DFT (r2SCAN) predicts that WRe4Al4 [I4/mmm] has an average volume per atom of 14 Å^3/atom.

rev-vdW-DF2 predicts that SiN2S2O8F6 [C2/m] has an average volume per atom of 13 Å^3/atom.

r²SCANh gives AgCuHgZnBr6 [C2, No. 5] an average volume per atom of 30 Å^3/atom.

DFT (r2SCAN) predicts that GeOS [I212121, No. 24] has an average volume per atom of 20 Å^3/atom.

DFT (r2SCAN) predicts that the lutetium molybdenum carbide LuMoC2 [P63/mmc, No. 194] has an average volume per atom of 12 Å^3/atom.

DFT (r2SCAN) gives dizirconium carbide [R-3m, No. 166] an average volume per atom of 17 Å^3/atom.

DFT (r2SCAN) gives the yttrium cobalt boride YCoB4 [Pbam, No. 55] an average volume per atom of 10 Å^3/atom.

DFT (r2SCAN) predicts that LiTiIrSi [F-43m] has an average volume per atom of 13 Å^3/atom.

r²SCAN+rVV10 predicts that CdAl30SiSb32 [P-42m] has an average volume per atom of 29 Å^3/atom.

DFT (PBEsol) predicts that Mg4RhCu6Si6 [Im-3m] has an average volume per atom of 14 Å^3/atom.

DFT (r2SCAN) gives NaCu2AsSe4 [I-42m] an average volume per atom of 24 Å^3/atom.

optB86b-vdW predicts that germanium diphosphide [P-3m1, No. 164] has an average volume per atom of 16 Å^3/atom.

HSE06+D3 gives Al2SeS2 [P3m1, No. 156] an average volume per atom of 20 Å^3/atom.

DFT (r2SCAN) predicts that the strontium nickel hydride SrNiH3 [P63/mmc, No. 194] has an average volume per atom of 10 Å^3/atom.

DFT (r2SCAN) predicts that ordered Ga0.5Al0.5P [I-42d, No. 122] has an average volume per atom of 20 Å^3/atom.

r²SCAN+rVV10 gives ordered LiGa1.5Al0.5AsTe2 [Cm, No. 8] an average volume per atom of 27 Å^3/atom.

r²SCAN+rVV10 predicts that sulvanite-type copper tantalum selenide [P-43m, No. 215] has an average volume per atom of 22 Å^3/atom.

r²SCAN+U gives ordered Cu3Sn0.5Si0.5Ta3O11 [R-3, No. 148] an average volume per atom of 11 Å^3/atom.

r²SCAN+rVV10 predicts that the barium strontium tin sulfide BaSr3SnS5 [P1, No. 1] has an average volume per atom of 28 Å^3/atom.

r²SCAN+rVV10 predicts that ZrIBr [R-3m, No. 166] has an average volume per atom of 28 Å^3/atom.

r²SCAN+rVV10 gives potassium auride [P63/mmc, No. 194] an average volume per atom of 33 Å^3/atom.

r²SCAN+rVV10 predicts that AsSF [P212121, No. 19] has an average volume per atom of 19 Å^3/atom.

r²SCAN+rVV10 predicts that Be2PN3 [Cmc21, No. 36] has an average volume per atom of 8 Å^3/atom.

r²SCAN+U predicts that the rubidium magnesium manganese fluoride Rb2MgMnF6 [Fm-3m, No. 225] has an average volume per atom of 14 Å^3/atom.

vdW-DF-cx gives the iridium telluride IrTe4 [P2/m, No. 10] an average volume per atom of 28 Å^3/atom.

hybrid DFT (HSE06) predicts that ordered Ga0.5Al0.5BO3 [R-3, No. 148] has an average volume per atom of 8 Å^3/atom.

DFT (r2SCAN) predicts that the yttrium scandium aluminum hydride YSc2Al9H8 [Cm, No. 8] (no spin) has an average volume per atom of 13 Å^3/atom.

DFT (r2SCAN) predicts that the strontium scandium oxide Sr3Sc4O9 [R3, No. 146] has an average volume per atom of 14 Å^3/atom.

r²SCAN+rVV10 predicts that calcium peroxide [C2/c, No. 15] has an average volume per atom of 12 Å^3/atom.

r²SCAN+rVV10 gives ThMo6Te6Se2 [R-3, No. 148] an average volume per atom of 24 Å^3/atom.

r²SCAN+rVV10 gives Ti2N2BrF [P4mm, No. 99] an average volume per atom of 18 Å^3/atom.

r²SCAN+U predicts that NaCuO2 [Cmcm] has an average volume per atom of 12 Å^3/atom. In experiments on NaCuO2 (C2/m), the volume is 11.44 Å³/atom (diffraction).